Computed values

Task: estimate the PBE0 result for MgCd₂HgTe₄ (Pm) (at 4 GPa).
Answer: calculated energy band gap 2.19 eV

Task: estimate the PET-OMat-S+D3(BJ) (machine-learned potential) result for KCuTe (P6₃/mmc).
Answer: V/N 27.5 Å3/atom
Measurements on it find a volume of 28.57 Å³/atom (diffraction).

Task: estimate the HSE06 result for VSn2I6 (C2/m).
Answer: calculated energy band gap 2.32 eV

Q: What does PBEsol give for V₂FePd₅ (I4/mmm)?
A: The mass density is 10.37 g/cc, the mean nearest-neighbour (NN) spacing is 2.655 Å, the cell parameter a is 3.800 Å, the lattice constant c is 15.30 Å and the ⟨d⟩ from the V site to its 12 NNs is 2.663 Å.

Task: estimate the r²SCAN+D3(BJ)-ATM result for InGa₆P₇ (R3m).
Answer: V/N 20.8 Å3/atom

Task: estimate the rVV10 result for 2H-VSe₂ (P6₃/mmc).
Answer: magnetization M 0.31 μB/atom

Task: estimate the MACE-MPA-0 (machine-learned potential) result for RuNi₈ (I4/mmm).
Answer: V/N 11.3 Å3/atom

Q: What does HSE06 give for Mg₂Zn₂S₃Te (Amm2)?
A: The calculated E_g^dir is 1.996 eV, the hole effective mass (harmonic mean over directions) is 0.439 m_e, the G_H is 23.46 GPa, the Hill-averaged Young's modulus is 61.93 GPa, the ν_H is 0.320 and the aggregate compressional wave velocity V_P is 4.999 km/s.